HSE predicts that a (110)-cut slab of ZrPtZnIn (thickness ~9 Å, Al replacing the outermost In atoms) has an E_vac − E_VBM of 4.44 eV.
optB88-vdW predicts that the (1 1 0) surface of K₃ReH₆ in Fm3̄m (9.0 Å thick film) has a largest local magnetic moment (spin contribution) of 1.272 μ_B.
r²SCAN gives a neutral Pt monovacancy (next to 12 Pt) in Pt₇Sb in Fm3̄m (Pt-rich environment, 32 atoms per supercell) a formation energy E_f of 0.94 eV.
GGA-PBEsol gives MgS in Cm a V/N of 22.5 Å³ per atom. Experiment gives MgS (Fm-3m) a volume of 17.61 Å³/atom (diffraction).